Formula	Symmetry	System	Method	Remark	V/N [Å³/atom]	measured
Sr8RuIr3	Pm-3m, No. 221	-	OFR2	-	30.8	-
KFeF6	R-3m, No. 166	-	B3LYP	-	15.1	-
AlTlBi2	I-42d, No. 122	-	PET-MAD-S 1.6 (machine-learned potential)	-	36.4	-
Ru7Pt	P-6m2, No. 187	-	r2SCAN+SOC	-	13.7	-
NbAu	P4/mmm, No. 123	-	mBEEF	-	16.9	-
Rb3NaAuICl2	Pm, No. 6	-	PET-OMAD-S (machine-learned potential)	-	35.9	-
ZnPtO3	R3c, No. 161	-	GGA-PBEsol	-	10.5	-
MgIn2GeN4	I-42m, No. 121	-	vdW-DF2	-	14.8	-
Mg2CdHgZn2Te6	P2, No. 3	-	AM05	-	28.6	-
GaZrCN	R3m, No. 160	-	r²SCAN	-	13.2	-
La2AgAu	Amm2, No. 38	-	GGA-PBEsol	-	26.9	-
B19 MoIr	-	-	LDA	-	14.4	volume = 14.64 Å³/atom (diffraction)
InAs	P42/mnm	-	LDA	-	29.4	InAs (F-43m): volume = 27.79 Å³/atom (diffraction)
B3 beryllium sulfide	-	(110)-plane biaxial strain: +2%	sX-LDA	-	14.3	-
NbCo2Zn	Fm-3m, No. 225	-	GGA-PBEsol	-	12.5	-
BaAuIn3	I4mm, No. 107	-	HSE	-	28.0	-
ZrSnPt3Se10	P3m1, No. 156	external pressure of 1.5 GPa	HSE06+D3(BJ)	-	20.6	-
TaNb5Ru2	I4/mmm, No. 139	-	MS-PBEl	-	16.7	-
Co3IrSb4Te4	R3	-	HSE	-	20.6	-
LiIn2AsTe2	I-4m2, No. 119	-	r²SCAN	-	31.5	-
ZrMo3CN3	Amm2, No. 38	-	TM	-	10.6	-
Pd2AuIn	P4/mmm, No. 123	-	SCAN+rVV10	-	16.2	-
SrCuCl4	I4/mcm, No. 140	-	HSE	not the ground state	25.3	-
MgCd3SeS3	R3m, No. 160	-	MACE-MPA-0 (machine-learned potential)	-	26.4	-
RaCd2P2	P-3m1, No. 164	-	PET-MAD-S 1.6 (machine-learned potential)	-	27.2	-
In5AlP6	P3m1, No. 156	-	LDA	-	23.8	-
CaAgZnAl2	Imm2, No. 44	-	BEEF-vdW	-	21.0	-
MgZn3Zr4Rh4	I4mm, No. 107	uniaxial strain ∥ [001]: -1.6%	r2SCAN+rVV10	-	16.4	-
barium metatantalate (BaTa2O6)	P-31m, No. 162	-	HSE12s	-	15.5	-
Li2MgIr3Ni3Ga3	Imm2, No. 44	-	r²SCAN	-	12.5	-
TiHfC2	R-3m, No. 166	-	GGA-PBEsol	-	11.1	-
Ga2AlP2As	I-4m2, No. 119	(001)-plane biaxial strain: -1.5%	r2SCAN+D3(BJ)	-	20.7	-